Simulation summary

## cubic AgCu₃V₄O₁₂ (space group No. 204)
r2SCAN+U results
atomic volume: 9.6 Å³ per atom
expt.: volume = 9.64 Å³/atom (300 K, diffraction)

## orthorhombic BaSr₂O₃ (space group No. 71)
r2SCAN results
atomic volume: 18.5 Å³ per atom

## rhombohedral Mn₂FeTaO₆ (space group No. 146)
r2SCAN+U results
atomic volume: 11.2 Å³ per atom

## orthorhombic Sc₂ZnGa₅ (space group No. 55)
r2SCAN results
atomic volume: 16.6 Å³ per atom

## BaZnOS (space group Cmcm)
r2SCAN+rVV10 results
atomic volume: 19.2 Å³ per atom
expt.: volume = 19.47 Å³/atom (240 K, diffraction)

## La3V2N6 (space group I4/mmm)
r2SCAN results
atomic volume: 13.8 Å³ per atom
expt.: volume = 14.01 Å³/atom (diffraction)

## CePt3 (space group Pm-3m)
r2SCAN results
atomic volume: 17.8 Å³ per atom

## monoclinic Dy₃NiSn₃ (space group No. 12)
r2SCAN results
atomic volume: 24.3 Å³ per atom